Calculated properties

In experiments on Li2O (Fm-3m), the band gap is 8.0 eV (single crystal). According to HSE06, lithium oxide in P42/mnm has a computed band gap of 5.2 eV.
At the r2SCAN level, YV2Ga2 in I4/mmm (15 GPa) shows a lattice constant a of 3.674 Å, a lattice constant c of 11.67 Å, a density of 6.964 g/cm³, a mean distance to the nearest neighbour of 2.547 Å, a shortest distance from Ga to its first shell of neighbours of 2.430 Å and a longest distance from Ga to its first shell of neighbours of 2.504 Å.
According to HSE06, SnGeC6 in P3m1 has a computed band gap of 0.0 eV.
At the PBEsol level, Ge4SSe2Te in Cmmm shows an energy of formation of -0.2 eV per atom.
According to MACE-MPA-0 (machine-learned potential), Nb3Ti2Mo4 in P-3m1 (remark: without LO-TO splitting) has a top optical phonon of 237 cm⁻¹.
At the r2SCAN level, HfZrW2Ge2 in I4mm (at the lattice parameters of HfZrV2Ge2) shows a lowest optical phonon at the zone centre (negative if imaginary) of 106.5 cm⁻¹.
According to r2SCAN, BaCaN4 in C2 (-3% (001) biaxial strain) has a longest distance from Ca to its first shell of neighbours of 2.768 Å and a strain normal to the (001) plane of 2.901 %.
In the lab, Cu3N (cubic anti-ReO3, Pm-3m) shows a highest zone-centre phonon of 629.1 cm⁻¹ (film, FTIR reflectivity and transmissivity). According to rev-vdW-DF2, cubic copper nitride (+2.4% (110) biaxial strain) (remark: without LO-TO splitting) has a top optical phonon of 663 cm⁻¹.
At the HSE06 level, MoPt2-type CrNi2 in Immm shows a volume of 10 Å³ per atom.
According to BEEF-vdW, LaZnSi3 in I-4m2 has a density of states within about 0.2 eV of the Fermi level of 0.477 states/eV per atom.
At the TASK level, RbNa2NbO4 in I-42m shows a mean electron mass of 3.61 electron masses.
According to BEEF-vdW, Ag2InSnSb2 in R3m (-0.75% uniaxial strain along [0001]) has a volume of 27 Å³ per atom.
According to PBEsol, Ir7Al in Fm-3m has a volume of 14 Å³ per atom.
At the LDA level, Ba2SrY in Pmmm shows an energy of formation of 0.2 eV per atom.
According to HSE06, TaAuPtPd in I-4m2 has a computed band gap of 0.0 eV.
According to GFN1-xTB (tight binding), Al3PAs2 in P3m1 ((0001) in-plane biaxial strain of +2.4%, no out-of-plane cell relaxation) has an energy relative to the unstrained cell of 11.82 meV/atom and a mean in-plane stress, positive in tension of 3.423 GPa.
At the MS-PBEl level, Rh2Ni3 in Immm (-1.5% (100) biaxial strain) shows a density of states within about 0.2 eV of the Fermi level of 1.127 states/eV per atom, a spin polarisation near the Fermi level of -39.77 % and a largest spin moment on one atom of 0.890 μB.
At the r2SCAN+D3(BJ) level, InSb in Cmcm (+3.6% biaxial strain in the (010) plane, other dimensions held) shows a density of states within about 0.4 eV of the Fermi level of 0.413 states/eV per atom.
According to r2SCAN+D3(BJ)-ATM, NaMgAsO4 in I-4 (remark: without LO-TO splitting) has a top optical phonon of 853 cm⁻¹.
At the DD-RSH-CAM level, KIn3Br4 in Cmmm shows a computed smallest direct gap of 2.408 eV.
At the LDA level, Pd3CuGa2 in P4/mmm shows a volume of 13 Å³ per atom.
According to r2SCAN, copper(I) tetracyanoborate in P-43m ((001) in-plane biaxial strain of -2.4%, no out-of-plane cell relaxation) has a computed smallest direct gap of 3.690 eV.
In experiments on unstrained BaAu2O4 (I41/a), the volume is 15.14 Å³/atom (diffraction). According to r2SCAN+D3(BJ)-ATM, BaAu2O4 in I41/a (+1.2% axial strain in the [001] direction) has a volume of 15 Å³ per atom.
At the PBEsol level, Sc2SbTe in R-3m shows an energy of formation of -1.1 eV per atom.